Formula & Space group & System & Method & Remark & Result & observed \\
\hline
MnCrVS$_3$ & P6$_3$22 & - & HSE06 & - & calculated band gap 0.51 eV & - \\
CrPdGe & P-62m & - & r²SCAN & - & E$_{form}$ -0.29 eV atom⁻¹ & - \\
Co$_8$Pd & I4/mmm & double counting: fixed, bands: r2scan, kelvin: 600 & r²SCAN+DMFT at 600 K with a fixed double counting, paramagnetic & - & DMFT bandgap E$_g$ in the PM phase 0.0 eV; largest long-time local moment (z component, paramagnetic DMFT) 0.68 μB; largest instantaneous local magnetic moment along one axis from DMFT 1.58 μB & - \\
ScGe3As5 & C2/m & - & r²SCAN+rVV10 & - & E$_{form}$ -0.25 eV atom⁻¹ & - \\
CsFeMoO$_5$ & P2$_1$ & - & r²SCAN & - & atomic volume 21.8 A^3/atom & - \\
ordered Sc$_{0.75}$Ga$_{0.25}$N & P3m1 & - & r²SCAN & the magnetic order is undecided & magnetic moment per atom 0.01 μB per atom & - \\
Hf$_3$In$_2$Ga & I4mm & - & r²SCAN & the magnetic order is undecided & max. atomic moment 0.08 μB; volume magnetization μ$_{0M}$ 0.02 T; abs(P(E$_F$)) 4 %; ferromagnetic stabilization energy relative to the lowest competing magnetic order 1 meV per magnetic atom & - \\
Co$_2$TiSi & Pnma & (121)-oriented surface & r²SCAN & perhaps lowered by a distortion & surface energy per unit area 2.22 J m-2 & - \\
YCoNi4 & F-43m & - & r²SCAN & - & modulus of rigidity (G) 67 GPa; Young's modulus 175 GPa & - \\
Hf$_4$Ta$_2$C$_3$N$_2$ & R$\bar{3}$m & - & r²SCAN & - & atomic volume 12.5 A^3/atom & - \\
PtAlCrSe$_4$ & P2/m & - & r²SCAN+rVV10 & - & atomic volume 21.8 A^3/atom & - \\
PdTeO$_4$ & P2/m & - & HSE06 & - & calculated minimum vertical gap between the valence and conduction bands 2.11 eV & - \\
IrP$_2$O$_5$ & C2 & - & r²SCAN+rVV10 & - & mass density 5.72 g/cm³; signed distance to the hull of all other phases (positive above) 99 meV/atom; atomization energy per atom 5.41 eV atom⁻¹; electronic density of states at the Fermi level N(E$_F$) 0.14 per eV per atom & - \\
WFe$_2$Be & Fm$\bar{3}$m & - & r²SCAN & - & modulus of rigidity (G) 101 GPa; Young's modulus 250 GPa & - \\
CoMnO$_3$(OH) & Pm & - & r²SCAN+rVV10 & - & bulk modulus B$_0$ 214 GPa & - \\
Ga2TaTe5 & P21/m & - & r²SCAN+rVV10 & - & mass density 6.53 g/cm³; signed distance to the hull of all other phases (positive above) 45 meV/atom; atomization energy per atom 3.72 eV atom⁻¹; electronic density of states at the Fermi level N(E$_F$) 0.14 per eV per atom & - \\
Ti$_2$Co$_3$IrIn$_2$ & Pn$\bar{3}$m & - & GGA-PBEsol & - & bulk modulus B$_0$ 191 GPa & - \\
LiBiS2 & P-3m1 & - & HSE06 with spin-orbit coupling & - & calculated band gap 0.61 eV & - \\
GaSi$_5$ & Pmma & - & r²SCAN & - & calculated band gap 0.00 eV & - \\
InWO$_4$ & Cmmm & - & r²SCAN+U & - & stabilisation energy of spiral magnetic order with respect to the lowest-energy collinear order 0.0 meV per magnetic atom; spin-spiral turn angle between the closest neighbors that turn, measured from collinear alignment 0.00 deg; spin-spiral twist rate q 0 ° per nm & - \\
Co2VO5 & C2/m & - & r²SCAN+U & - & bulk modulus B$_0$ 77 GPa & - \\
BaCdO$_2$ & Fdd2 & - & r²SCAN & - & magnetic moment per atom 0.00 μB per atom & - \\
ordered Zr$_{0.5}$Ti$_{0.5}$O$_2$ & Cmcm & - & r²SCAN & - & bulk modulus B$_0$ 73 GPa & Zr0.5Ti0.5O2 (columbite-type (alpha-PbO2), disordered cations, Pbcn): bulk modulus = 144 GPa (ceramic, 300 K, high-pressure x-ray diffraction) \\
Ni$_3$Ir$_7$ & C2/m & - & r²SCAN & - & bulk modulus B$_0$ 312 GPa & - \\
MgRu$_2$O$_5$ & P2$_1$/c & - & r²SCAN & - & atomic volume 10.2 A^3/atom & - \\
TaMoO$_4$ & P2/c & - & r²SCAN & - & max. atomic moment 0.54 μB; volume magnetization μ$_{0M}$ 0.17 T & - \\
Ag3GaI6 & C2 & - & r²SCAN & - & magnetic moment per atom 0.00 μB per atom & - \\
Cs3RbPb2Sn2 & Ibca & - & r²SCAN+rVV10 & - & mass density 5.26 g/cm³; signed distance to the hull of all other phases (positive above) 8 meV/atom; atomization energy per atom 2.44 eV atom⁻¹ & - \\
Ca$_6$AuO$_8$ & I4/mmm & - & r²SCAN & - & mass density 4.38 g/cm³; signed distance to the hull of all other phases (positive above) 53 meV/atom; atomization energy per atom 5.17 eV atom⁻¹ & - \\
SrFe$_4$V$_2$O$_{12}$ & R3m & - & r²SCAN+U & - & bulk modulus B$_0$ 135 GPa & - \\
Cr$_2$NbO$_6$ & Pbcn & - & r²SCAN+U & - & E$_{form}$ -2.51 eV atom⁻¹ & - \\
Ba$_2$LaTi$_3$H$_3$O$_6$ & P6$_3$/mmc & - & r²SCAN & - & bulk modulus B$_0$ 130 GPa & - \\